{"compound": "cubic Ba2BiO6Y", "space_group": "Fm-3m, cubic", "method": "HSE06+D3", "mean atomic volume [A^3/atom]": 15, "measured": "volume 15.73 Å³/atom (diffraction)"}
{"compound": "orthorhombic Sb3TeY4", "space_group": "Pmmm, orthorhombic", "method": "DFT (PBEsol)", "mean atomic volume [A^3/atom]": 28}